When the Ge_Sb defect in Y3SbO7 (Cmcm) (1 in 4) is calculated with r²SCAN, the total spin magnetic moment of the cell is 1 μB and the maximum local spin moment is 0.178 μB.
As measured, Ru2LaBa3O9 (P63/mmc) has an ordered moment of 1.4 μB (6-layer polytype, for Ru, 1.6 K, neutron powder diffraction). When hexagonal perovskite Ru2LaBa3O9 is calculated with r2SCAN+D3(BJ), the maximum local spin moment is 0.869 μB.
We ran PBEsol on the (11-20) surface of LaSF (P-6m2) (16.4 Å film) and found that its E_vac − E_CBM is 3.4 eV.
We ran EAM (force field) on the Co-Ni-Cu compound CoNi4Cu2 (C2/m) and found that its polycrystalline transverse sound velocity is 2.937 km s⁻¹ and its θ_D from the mean sound velocity is 436.6 K.